First-principles data

Formula & Symmetry & System & measured & Method & Remark & Result \\
\hline
vacancy-ordered double perovskite Cs2SnCl6 & Fm-3m & (111) surface, 6.0 Å film & - & PET-OMAD-S (machine-learned potential) & - & surface energy γ 0.05 J m-2 \\
GeBi2Te4 & R-3m & sheet, 2 layers & bulk GeBi2Te4 (R-3m): band gap 0.2 eV & GGA-PBEsol & - & calculated smallest direct gap 0.595 eV \\
orthorhombic ordered In$_{0.75}$Ga$_{0.25}$P$_{0.5}$As$_{0.5}$ & Fmm2, #42 & - & - & PBE+D4 & - & volume per atom 25.5 Å3/atom \\
zinc-blende SnC & F-43m & (110) surface, 5.3 Å film, hydrogen-capped & - & HSE06@PBE & - & ionisation energy 5.15 eV \\
tetragonal K$_{2}$Zn$_{6}$O$_{7}$(100) surface & P4$_{2}$/mnm, #136 & film 10.8 angstroms in thickness & - & PBE0@PBE & - & ionisation energy 6.84 eV \\
SiSn & F-43m & (110) surface, 6.4 Å film, hydrogen-capped & - & GGA-PBE & - & electron affinity χ 3.23 eV \\
cubic Sr$_{3}$Li & Fm-3m, #225 & - & - & r²SCAN & doubtful: it includes the strain energy of another functional's geometry & mixing enthalpy (reference states: Sr and Li, both in space group Im-3m) 87.32 meV/atom \\
orthorhombic Mg$_{3}$NiC$_{4}$(010) surface & Immm, #71 & film 6.5 angstroms in thickness & - & GGA-PBEsol & - & calculated band-gap energy 0.00 eV \\
MoPtNi & Imm2 & (100) surface, 5.4 Å film & - & PET-OMat-S (machine-learned potential) & - & surface energy γ 2.33 J m-2 \\
cubic Cs$_{2}$NaScF$_{6}$(110) surface & Fm-3m, #225 & film 6.1 angstroms in thickness & - & rSCAN & - & ionisation energy 8.10 eV \\
monoclinic ordered In$_{0.25}$Ga$_{0.75}$Se & P2$_{1}$/m, #11 & neutral In-site vacancy (VIn), calculated in a cell of 32 atoms & - & HSE & doubtful & calculated maximum gap around the Fermi energy 1.440 eV; net spin magnetization integrated over the cell 0.250 Bohr magnetons; maximum site-projected spin moment 0.027 Bohr magnetons \\
hexagonal Y$_{2}$In(11-20) surface & P6$_{3}$/mmc, #194 & film 8.0 angstroms in thickness & - & GGA-PBEsol & - & DOS within ~0.2 eV of E$_{F}$ 1.302 states/eV per atom \\
monoclinic ZrVS$_{4}$ & Pc, #7 & - & - & MACE-MPA-0 (machine-learned potential) & - & Voigt–Reuss–Hill shear modulus 29.05 GPa; Hill-averaged Young's modulus 78.14 GPa; maximum phonon frequency at Γ (simulation cell) 324.5 cm^-1; isotropic Poisson ratio (VRH) 0.345; isotropic aggregate V$_{P}$ 5.457 km s⁻¹; transverse elastic wave velocity in the polycrystal 2.657 km s⁻¹ \\
rhombohedral ordered Hg$_{0.5}$Zn$_{0.5}$Se$_{0.5}$Te$_{0.5}$(11-20) surface & R3m, #160 & film 4.3 angstroms in thickness & - & r²SCAN & - & electron affinity χ 3.65 eV \\
cubic SrF$_{2}$(311) surface & - & film 10.6 angstroms in thickness & SrF2 (fluorite, Fm-3m): surface energy 0.26 J/m² (controlled cleavage) & LDA & doubtful: it includes the strain energy of another functional's geometry & surface energy γ 0.96 J m-2 \\
B3 ZnO & - & - & ZnO (hexagonal, P63mc): bulk modulus 143 GPa (293 K, polycrystal average from single-crystal data) & SevenNet-0 (machine-learned potential) & - & bulk elastic modulus 129 GPa \\